At the SG4 level, V3Mo2Rh [P4/mmm] (on the lattice of Ta3Mo2Rh) shows a near-Fermi-level density of states (DOS, window half-width ≈ 0.2 eV) of 0.974 states/eV per atom. Experiment gives BaCu2S2 (Pnma) a volume of 19.67 Å³/atom (diffraction). According to rev-vdW-DF2, trigonal BaCu₂S₂ [P3̄m1] has an average volume per atom of 20.2 Å³/atom. According to SOGGA, BaAgGe [P4/nmm] has an average volume per atom of 26.0 Å³/atom. At the DFT-HSE06 level, tetragonal KAuSe₂ [P4/mbm] shows a heat of formation of -0.64 eV per atom.